Calculated properties

According to PET-OMat-S (machine-learned potential), tetragonal ordered BeSn0.5Si0.5As2 in I-4 has a minimum optical phonon frequency ω_min at the Γ point (imaginary modes negative) of 93.48 1/cm.
At the PBEsol level, rhombohedral CaGeF6 in R-3 (remark: doubtful: two programs disagree under PBEsol) shows a minimum optical phonon frequency ω_min at the Γ point (imaginary modes negative) of 68.16 1/cm.
According to r²SCAN, wurtzite CdSe in P63mc (+1.6% biaxial strain in the (11-20) plane) has a minimum optical phonon frequency ω_min at the Γ point (imaginary modes negative) of 34.93 1/cm, a lattice thermal conductivity (κ_xx + κ_yy + κ_zz)/3 at 300 K of 8.579 W m⁻¹ K⁻¹, an in-plane (⊥ c) lattice thermal conductivity at 300 K of 8.280 W m⁻¹ K⁻¹, a c-axis κ_lat at 300 K of 9.179 W m⁻¹ K⁻¹ and a lattice thermal conductivity (κ_xx + κ_yy + κ_zz)/3 at 300 K with one isotope per element of 8.799 W m⁻¹ K⁻¹. When unstrained CdSe (P63mc) is measured, the thermal conductivity is 9 W/(m K) (295 K). When unstrained CdSe (hexagonal, P63mc) is measured, the thermal conductivity is 6.9 W/(m K) (single crystal, along c). When unstrained CdSe (hexagonal, point group 6mm, P63mc) is measured, the thermal conductivity is 6.2 W/(m K) (single crystal, in the basal plane, 293 K).
At the EAM (force field) level, rhombohedral WAl5 in R32 (ε_[1-100] = +2.4%, uniaxial) (remark: doubtful: it relaxed to a cell whose proportions differ from the given one's by over 8%) shows a minimum optical phonon frequency ω_min at the Γ point (imaginary modes negative) of 61.11 1/cm.
At the r²SCAN level, Au5Ni in P4/mmm shows a minimum optical phonon frequency ω_min at the Γ point (imaginary modes negative) of 40.88 1/cm.
At the r²SCAN level, Ga2S2Te in Cc (-3% uniaxial strain along [100]) shows a minimum optical phonon frequency ω_min at the Γ point (imaginary modes negative) of 55.21 1/cm.
At the r²SCAN level, SrPbS2O8 in P-3m1 (on the lattice of SrCaS2O8) shows a minimum optical phonon frequency ω_min at the Γ point (imaginary modes negative) of -77.37 1/cm.
According to r²SCAN, cubic ordered Ni2Sn0.5Si0.5O4 in F-43m (external pressure of 4 GPa) has a minimum optical phonon frequency ω_min at the Γ point (imaginary modes negative) of 149.5 1/cm.
According to MACE-MPA-0+D3(BJ) (machine-learned potential), tetragonal Sr3Sc2Cu2O5Te2 in I4/mmm has a minimum optical phonon frequency ω_min at the Γ point (imaginary modes negative) of -68.64 1/cm.
According to optPBE-vdW, monoclinic InSbS4 in P2/m has a minimum optical phonon frequency ω_min at the Γ point (imaginary modes negative) of 66.74 1/cm.
According to PET-OMAD-S (machine-learned potential), trigonal In2AgSn2 in P-3m1 has a minimum optical phonon frequency ω_min at the Γ point (imaginary modes negative) of 50.56 1/cm.
According to r²SCAN, InGa3NAs3 in Pm (+1% biaxial strain in the (010) plane) has a minimum optical phonon frequency ω_min at the Γ point (imaginary modes negative) of 59.98 1/cm.
According to PET-OMAD-S (machine-learned potential), wurtzite zinc oxide has a minimum optical phonon frequency ω_min at the Γ point (imaginary modes negative) of 86.95 1/cm.
According to PBEsol, LaNiBi2 in P4/nmm has a minimum optical phonon frequency ω_min at the Γ point (imaginary modes negative) of -45.82 1/cm.
At the HSE06 level, orthorhombic MgZr3N in Pmmm shows a minimum optical phonon frequency ω_min at the Γ point (imaginary modes negative) of 148.5 1/cm.
According to PET-OMAD-S (machine-learned potential), hexagonal Ru3Pd3Ge2Si in P-6 has a minimum optical phonon frequency ω_min at the Γ point (imaginary modes negative) of 63.69 1/cm.